Calculated properties

Calculations on Ti2VSi2 [P4/mbm] with r2SCAN meta-GGA yield a reflectivity at 589 nm of 50.73 %, an optical constant n at 589 nm of 3.323, an optical extinction coefficient at a wavelength of 589 nm of 2.879, an optical constant n at 193 nm of 2.141 and an optical extinction coefficient at a wavelength of 193 nm of 2.184.
With r2SCAN meta-GGA, we obtain for moganite (SiO2) [C2/c] (-3% uniaxial strain along [100]) a strain energy E$_s$ of 3.572 meV/atom and a uniaxial stress (tension positive) of -2.679 GPa.
Calculations on ScNi$_4$Li [F$\bar{4}$3m, #216] with r2SCAN meta-GGA yield a density of states within about 0.2 eV of the Fermi energy of 0.874 states/eV per atom.
Calculations on CaAgF$_4$ [I4/mcm, #140] with SevenNet-l3i5 (machine-learned potential) (remark: without LO-TO splitting) yield an ω$_{max}$(Γ) of 389 cm-1.
Calculations on InAlTe$_2$ [Cm, #8] with TM (remark: doubtful) yield a hole effective mass (harmonic mean over directions) of 0.500 m_0.
Calculations on Li$_2$BaSiO$_4$ (lithium barium orthosilicate) [I$\bar{4}$2m, #121] ((100)-plane biaxial strain: -2%) with DFT (PBEsol) yield a median ħω of optical transitions of 10.49 eV, a strain energy E$_s$ of 4.853 meV/atom and a mean in-plane stress σ$_∥$ (positive = tensile) of -3.067 GPa.
Calculations on Ge$_2$HfSiO$_8$ [Pmmm, #47] with r2SCAN meta-GGA yield a bulk modulus of 256 GPa.
Calculations on Co2NiSn [P4/mmm] (on the lattice of Co2NiGa) with DFT (PBEsol) (remark: without LO-TO splitting) yield an ω$_{max}$(Γ) of 336 cm-1.
Calculations on Se (selenium) [Cmcm, #63] with DSH yield a computed minimum direct band gap of 1.929 eV and a median ħω of optical transitions of 3.713 eV. Measurements on Se (P3221) find a smallest direct gap of 1.95 eV (at an unstated temperature).
With DFT (PBEsol), we obtain for PdNi$_3$ [Imm2, #44] (FM) a magnetization M of 0.56 μB/atom. Experimentally, Ni0.75Pd0.25 (alloy, Fm-3m) has a saturation moment per atom of 0.59 μB.
Calculations on Co$_6$Ni$_2$AgAl$_6$ [Fmmm, #69] with DFT (PBEsol) yield a density of states within about 0.4 eV of the Fermi energy of 0.736 states/eV per atom, a degree of spin polarisation around E$_F$ of -40.37 % and a largest single-site spin moment (m$_{max}$) of 1.216 Bohr magnetons.
With DFT (PBEsol), we obtain for CdAl$_2$O$_4$ (cadmium aluminate) [Imma, #74] a ΔE$_f$ of -2.32 eV atom⁻¹. When CdAl2O4 (Fd-3m) is measured, the formation enthalpy is -1917 kJ/mol, or -2.838 eV/atom (298 K, Kubaschewski's thermochemical tables).
With DFT (PBEsol), we obtain for Nb$_6$ON$_5$ [I4/mmm, #139] a V/N of 12.5 Å³/atom.
With DFT-LDA, we obtain for Ta$_2$Sn$_3$Te$_{10}$ [P$\bar{3}$m1, #164] ((0001)-plane biaxial strain: +1%) a density of states within about 0.4 eV of the Fermi energy of 0.587 states/eV per atom.
With HSE06 hybrid DFT, we obtain for CsGeO$_6$Cl [P312, #149] (-0.8% uniaxial deformation along [11$\bar{2}$0]) a lattice constant a of 4.723 Å, a lattice parameter c of 6.812 Å, a density of 4.277 g/cm³, an avg. NN distance r$_{NN}$ of 1.834 Å, a minimum distance from Cs to its nearest neighbors of 3.012 Å and a longest Cs–X distance (X = first-shell neighbor) of 3.018 Å.
Calculations on PSF3 [Pmn21] with SevenNet-0+D3(BJ) (machine-learned potential) (remark: doubtful: it relaxed to a cell whose proportions differ from the given one's by over 8%) yield a min. optical phonon freq. at Γ (imag. as negative) of 50.49 cm-1.
With DFT-LDA, we obtain for Hg$_3$ZnS$_2$Se$_2$ [P3m1, #156] (-0.5% uniaxial deformation along [1$\bar{1}$00]) a strain energy E$_s$ of 0.097 meV/atom and a uniaxial stress (tension positive) of -0.210 GPa.
Calculations on KNaSr$_2$Cl$_6$ [R3, #146] ((10$\bar{1}$0)-plane biaxial strain: -1.6%) with LC-ωPBE yield a computed energy gap of 12.02 eV.
Calculations on ZrPtNi$_3$Pd [Cm, #8] (Cm ordering, 33% unlike pairs) with PET-OMat-S (machine-learned potential) yield an energy relative to the ordered R3m structure of 9.728 meV/atom.
Calculations on Ga$_7$AlTeSe$_7$ [P3m1, #156] (-1% uniaxial deformation along [1$\bar{1}$00]) with BEEF-vdW yield a computed minimum direct band gap of 0.641 eV.
With DFT (PBEsol), we obtain for BeAg₂TiTe₄ [#40] a hole effective mass (harmonic mean over directions) of 0.640 m_0.
With HSE06 hybrid DFT, we obtain for PVO$_4$ [Cmcm, #63] a ΔE$_f$ of -2.07 eV atom⁻¹.
Calculations on LaHfSbO$_6$ [P312, #149] ((11$\bar{2}$0)-plane biaxial strain: -0.5%) with r2SCAN meta-GGA yield a median ħω of optical transitions of 9.471 eV, a strain energy E$_s$ of 0.552 meV/atom and a mean in-plane stress σ$_∥$ (positive = tensile) of -1.020 GPa.
Calculations on Ni$_2$Al$_3$ [I4/mmm, #139] with AM05 yield a density of states within about 0.2 eV of the Fermi energy of 0.262 states/eV per atom.